Simulation summary

## trigonal ordered In0.5Sc0.5N [No. 156], P3m1 ordering, 12% unlike pairs
DFT (PBEsol) results
remark: doubtful: it includes the strain energy of another functional's geometry
E_f: -0.92 eV per atom

## trigonal ordered Hg0.5Zn0.5Te [No. 156]
PBE+D3 results
E_f: -0.26 eV per atom

## trigonal Zn2SnO3 [No. 156]
DFT (PBE) results
E_f: -1.33 eV per atom

## rhombohedral SnPbPAs [No. 160]
revPBE+D3(BJ) results
E_f: 0.15 eV per atom

## tetragonal TiSn2ZrO8 [No. 82]
DFT (PBE) results
E_f: -2.33 eV per atom

## monoclinic RbGeBrI2 [No. 8]
WC results
remark: doubtful: it includes the strain energy of another functional's geometry
E_f: -1.03 eV per atom

## antifluorite rubidium sulphide [No. 225]
rSCAN results
remark: doubtful: it includes the strain energy of another functional's geometry
E_f: -1.18 eV per atom
experimental value: formation enthalpy -361 kJ/mol, or -1.25 eV/atom (298 K)

## LiCaSn2 [F-43m]
r2SCAN meta-GGA results
remark: doubtful: it includes the strain energy of another functional's geometry
E_f: -0.25 eV per atom

## orthorhombic PbHfO3 (lead hafnate) [No. 38]
SevenNet-0 (machine-learned potential) results
E_f: -2.61 eV per atom

## SnGe2O6 [C222]
r2SCAN meta-GGA results
remark: doubtful: it includes the strain energy of another functional's geometry
E_f: -1.58 eV per atom

## SbPt7 [Fm-3m]
DFT (PBE) results
remark: doubtful: it includes the strain energy of another functional's geometry
E_f: -0.05 eV per atom

## trigonal Nb2Zr4C3N3 [No. 164], P-3m1 ordering, 33% unlike pairs
revPBE results
remark: doubtful: it includes the strain energy of another functional's geometry
E_f: -1.13 eV per atom

## G-phase Co16Hf6Ge7
DFT (PBE) results
E_f: -0.47 eV per atom

## monoclinic ordered Sn0.5Si0.5O2 [No. 3]
r2SCAN meta-GGA results
E_f: -2.23 eV per atom

## hexagonal GaLi2 [No. 189]
rev-vdW-DF2 results
E_f: -0.23 eV per atom
experimental value: GaLi2 (Cmcm): formation enthalpy -73.8 kJ/mol (by direct reaction calorimetry)

## orthorhombic PtPdGeSi [No. 31]
PET-OMat-S (machine-learned potential) results
E_f: -0.54 eV per atom